First-principles data

Heusler SnMnNi2 (space group Fm-3m) (transition: Curie) was studied in PBE force theorem, where its Curie-Weiss temperature Θ_CW from force-theorem exchange parameters equals 420 K, its magnon bandwidth from the magnetic force theorem equals 82 meV and its magnon stiffness calculated with the force theorem equals 147 meV Å². In the lab, SnMnNi2 (Fm-3m) shows a Curie-Weiss temperature of 363 K (L2_1 Heusler) and a spin stiffness of 150 meV Å² (by inelastic neutron scattering). Within r2SCAN+U, NaBaFeIrO6 (space group R3) is found to have a calculated E_g^dir of 0.50 eV. CaB2O4 (space group C2/c) was studied in HSE06, where its calculated E_g^dir equals 7.32 eV. CaCu2Se2 (space group P-3m1) was studied in r2SCANh, where its formation enthalpy equals -1.05 eV per atom.